With r2SCAN meta-GGA, we obtain for Fe8Co in No. 139 a cell length a of 8.563 angstrom and a c-axis length of 2.855 angstrom.

With r2SCAN meta-GGA, we obtain for Bi at the As position (site 2 of 2) in CaAs2 in No. 11 (1 out of 16) a cell length a of 4.447 angstrom, a unit cell dimension b of 3.810 angstrom, a c-axis length of 8.491 angstrom, a mean dopant–neighbour distance over the 2 closest atoms of 2.756 angstrom and a change in average atomic volume of 2.200 %.

Calculations on As at the O position in zircon-type yttrium orthovanadate (1 out of 24) with GGA-PBEsol yield a cell length a of 7.197 angstrom, a c-axis length of 6.300 angstrom, an avg. dopant–NN distance of 2.196 angstrom and a change in average atomic volume of 3.369 %.

Calculations on V substituting for Mn in Mn2Fe2Co in I4/mmm (1 in 10) with GGA-PBEsol (remark: doubtful) yield a cell length a of 2.778 angstrom, a c-axis length of 14.16 angstrom, a mean dopant–neighbour distance over the 14 closest atoms of 2.588 angstrom and a change in average atomic volume of 0.669 %.

Calculations on FePd4 in I4/m with GGA-PBEsol yield a cell length a of 6.066 angstrom, a c-axis length of 3.835 angstrom, a crystallographic density Dx of 11.33 g/cc, a nearest-neighbor distance averaged over all atoms of 2.694 angstrom and a smallest interatomic separation of 2.692 angstrom.

Calculations on Pd at the Cu position in copper(II) oxide in No. 131 (Pd doping level: 12.5%) with r2SCAN meta-GGA yield a cell length a of 2.917 angstrom, a c-axis length of 5.152 angstrom, a mean dopant–neighbour distance over the 4 closest atoms of 2.020 angstrom and a change in average atomic volume of 2.123 %.

With r2SCAN meta-GGA, we obtain for RhAg8 in No. 139 a cell length a of 8.594 angstrom and a c-axis length of 4.098 angstrom.

Calculations on Ni substituting for Pt (11-fold site) in Pt2Si in P-62m (8.33% Ni) with r2SCAN meta-GGA yield a cell length a of 6.518 angstrom, a c-axis length of 3.547 angstrom, a mean dopant–neighbour distance over the 11 closest atoms of 2.717 angstrom and a change in average atomic volume of -1.221 %.

With r2SCAN meta-GGA, we obtain for Pb at the Ga position in Rh2Ga2Ge in No. 164 (1 out of 12) a cell length a of 4.178 angstrom, a c-axis length of 5.269 angstrom, a mean dopant–neighbour distance over the 11 closest atoms of 2.964 angstrom and a change in average atomic volume of 2.776 %.

Calculations on Er substituting for Y (next to 1 Ga and 7 Zn) in Y4Zn3Ga in R-3m (25% Er) with GGA-PBEsol yield a cell length a of 4.974 angstrom, a c-axis length of 24.44 angstrom, a mean dopant–neighbour distance over the 8 closest atoms of 3.049 angstrom and a change in average atomic volume of -0.376 %.

Calculations on Pb at the Sn position (site 3 of 5) in CdSn5O6 in No. 1 (1 out of 15) with r2SCAN+D3(BJ) yield a cell length a of 5.407 angstrom, a unit cell dimension b of 5.835 angstrom, a c-axis length of 7.677 angstrom, a mean dopant–neighbour distance over the 4 closest atoms of 2.365 angstrom and a change in average atomic volume of 1.215 %.

Calculations on Ta3AlC2 MAX phase with r2SCAN meta-GGA yield a cell length a of 3.087 angstrom and a c-axis length of 19.20 angstrom. Experimentally, it has a = 3.09, c = 19.135 Å (293 K, diffraction).

With r2SCAN meta-GGA, we obtain for Ru at the In position in rocksalt indium monoselenide (1 out of 16) a cell length a of 5.827 angstrom, a mean dopant–neighbour distance over the 6 closest atoms of 2.563 angstrom and a change in average atomic volume of -1.927 %.

With GGA-PBEsol, we obtain for Gd2Ni12As7 in P-6 a cell length a of 9.239 angstrom and a c-axis length of 3.800 angstrom.

Calculations on Ba2MgAg3Sn4 in No. 115 with r2SCAN meta-GGA yield a cell length a of 4.772 angstrom and a c-axis length of 12.02 angstrom.

Calculations on Ag at the Cu position (4-fold site) in Y2Cu3GaGe4 in No. 21 (1 out of 9) with r2SCAN meta-GGA yield a cell length a of 5.811 angstrom, a unit cell dimension b of 5.827 angstrom, a c-axis length of 10.37 angstrom, a mean dopant–neighbour distance over the 4 closest atoms of 2.644 angstrom and a change in average atomic volume of 1.485 %.